DFT results

Compound  Space group  Case  Functional  Volume [Å³ per atom]  experiment
Sr2SnS4  Ama2  -  DFT-PBE  27.7  volume 26.61 Å³/atom (diffraction)
W3MoO12  P4  -1% biaxial strain in the (001) plane  PET-OMAD-S (machine-learned potential)  13.4  -
1T-titanium diselenide  P-3m1  biaxially strained by -1.6% in the (0001) plane  DFT (LDA)  19.7  unstrained TiSe2 (P-3m1): volume 21.80 Å³/atom (diffraction)
ordered CdS₀.₅Se₀.₅  R3m  -  Stillinger-Weber (force field)  26.2  -
ordered GeS₀.₈Se₁.₂  P-3m1  -  rev-vdW-DF2  21.7  -
mercury sulfide  P3₁21  -  SevenNet-l3i5 (machine-learned potential)  22.1  volume 23.55 Å³/atom (diffraction)
α-tin monoxide  P4/nmm  biaxially strained by -1.5% in the (001) plane  PBE+D3(BJ)  17.1  unstrained SnO (P4/nmm): volume 17.46 Å³/atom (diffraction)
Ga₂O₂Se  I4/mmm  -  DFT (LDA)  12.9  -